Calculated properties

PET-OMAD-S (machine-learned potential) predicts that Cs2TlBiF6 [Fm-3m] has a lowest ω_opt(Γ) (< 0 if imaginary) of -79.89 cm^-1. PBEsol predicts that Fe3Sn [P63/mmc] has an average volume per atom of 13 Å³/atom. As measured, Fe3Sn (P63/mmc) has a volume of 13.98 Å³/atom (diffraction). HSE06@PBE gives NaLi5P2 [P3m1] (under biaxial strain of +2% in the (0001) plane, other dimensions fixed) a computed minimum direct band gap of 2.437 eV. LDA predicts that Sc6AlN7 [R-3m] has a ΔH_f of -2.3 eV atom⁻¹. PBE gives Al2AsSb [P3m1] (uniaxial strain ∥ [1-100]: +1.5%) (remark: without LO-TO splitting) a highest Γ-point phonon frequency of 342 cm^-1. WC gives ScPb2TaO6 [P4/mmm] a ΔH_f of -2.6 eV atom⁻¹. PET-OMat-S (machine-learned potential) predicts that CeNi4Cd [F-43m] has a lowest ω_opt(Γ) (< 0 if imaginary) of 107.0 cm^-1. GFN1-xTB (tight binding) gives ZnAg6Cl8 [Fm-3m] a Voigt–Reuss–Hill shear modulus of 12.64 GPa, an isotropic Young's modulus in the Voigt–Reuss–Hill (VRH) scheme of 35.23 GPa, an elastic stiffness coefficient c11 of 88.41 GPa, an elastic stiffness coefficient c12 of 38.72 GPa and an elastic stiffness coefficient c44 of 7.75 GPa. r2SCAN predicts that Ca3AsCl3 [Pm-3m] has an average volume per atom of 27 Å³/atom. PBEsol gives CoCu5Sn6 [P-3m1] (uniaxial strain ∥ [1-100]: +1%) a DOS within ~0.4 eV of E_F of 0.434 states/eV per atom, an E(ε) − E(0) of 0.378 meV/atom and a uniaxial stress σ (positive in tension) of 0.729 GPa. HSEsol gives silver copper sulfide [Cmcm] (uniaxial strain ∥ [100]: +1.2%) a computed minimum direct band gap of 1.218 eV. Experiment gives unstrained AgCuS (room-temperature orthorhombic (beta), Cmc21) a band gap of 0.9 eV (optical diffuse reflectance). PBEsol gives HfSiC2 [P3m1] a CBM effective mass of 0.58 m_0. r²SCAN+rVV10 predicts that PbSn3O8 [Cmmm] has a computed bandgap energy of 0.9 eV. PBE predicts that GaAlN2 [P3m1] has a lowest ω_opt(Γ) (< 0 if imaginary) of 116.2 cm^-1, an average electronic part of the relative permittivity of 5.198, an orientationally averaged refractive index in the long-wavelength limit of 2.280 and a Δn (n_e − n_o) of 0.038. Experimentally, Al0.5Ga0.5N (alloy, P63mc) has an electronic permittivity of 4.4 (film, in the basal plane, infrared ellipsometry). r2SCAN predicts that NiFe [P4mm] ((001)-plane biaxial strain: -1.5%) has a DOS within ~0.2 eV of E_F of 0.710 states/eV per atom, a spin polarisation in the vicinity of the Fermi level of -61.00 % and a maximum atom-resolved spin moment of 3.070 μ_B. In experiments on unstrained Fe0.5Ni0.5 (alloy, Fm-3m), the ordered moment is 2.6 μB (for Fe, neutron diffraction and magnetometry). PBEsol predicts that Sr6SiN2S [P4/mmm] has a bulk modulus of 49 GPa. vdW-DF2 predicts that In7AlP3Sb5 [P3m1] ((0001)-plane biaxial strain: +2.4%) has an average volume per atom of 37 Å³/atom. PBEsol predicts that GeSi5 [P3m1] (at 2 GPa) (remark: without LO-TO splitting) has a highest Γ-point phonon frequency of 509 cm^-1. SCAN predicts that Hg3Sb [Pmmm] has a DOS within ~0.2 eV of E_F of 0.403 states/eV per atom and an average electron speed at the Fermi level of 9.311 10⁵ m/s. PBE predicts that Ta4TiNbC2N4 [P3m1] has a ΔH_f of -0.9 eV atom⁻¹. LAK gives In2PBi [R3m] a ΔH_f of -0.2 eV atom⁻¹. r2SCAN gives MnCoSb2As2 [Pm] (P = 12 GPa) a DOS within ~0.2 eV of E_F of 0.388 states/eV per atom, a spin polarisation in the vicinity of the Fermi level of -43.89 % and a maximum atom-resolved spin moment of 2.177 μ_B. MACE-MPA-0 (machine-learned potential) gives Ba3Sn2 [P43212] an average volume per atom of 40 Å³/atom. PBE0 gives Na6LiAgS4 [C2/m] a computed minimum direct band gap of 4.389 eV. GFN1-xTB (tight binding) predicts that wurtzite indium arsenide has an average volume per atom of 28 Å³/atom. In experiments on InAs (F-43m), the volume is 27.79 Å³/atom (diffraction). PBE gives Ni2InSb [Pmn21] (uniaxial strain ∥ [010]: -0.75%) a lattice parameter a of 3.795 Å, a unit-cell edge length b of 6.106 Å, a length of lattice vector c of 5.905 Å, a density of 8.591 g cm⁻³, an average nearest-neighbour interatomic distance of 2.569 Å and a minimum first-shell distance around Ni of 2.501 Å. PBE gives SrCaTi2O6 [I-42m] ((001)-plane biaxial strain: -1.5%) an E(ε) − E(0) of 5.583 meV/atom and an average of the two in-plane principal stresses (tension taken as positive) of -4.709 GPa. PBEsol predicts that Na2Si2Se5 [Cmcm] ((100)-plane biaxial strain: -2.25%) (remark: doubtful) has a CBM effective mass of 0.71 m_0. r2SCAN predicts that TaW4Ru3 [P4/mmm] has a ΔH_f of 0.1 eV atom⁻¹. PET-OMat-S (machine-learned potential) predicts that GaY2BN4 [Pm] has a ΔH_f of -1.0 eV atom⁻¹. AM05 predicts that Au [Fm-3m] has an average volume per atom of 17 Å³/atom. Experimentally, Au (Fm-3m) has a volume of 16.88 Å³/atom (293 K, diffraction). r²SCAN+rVV10 gives Mn3Co3Ge2 [Amm2] a DOS within ~0.2 eV of E_F of 0.524 states/eV per atom, a spin polarisation in the vicinity of the Fermi level of -18.66 % and a maximum atom-resolved spin moment of 3.555 μ_B.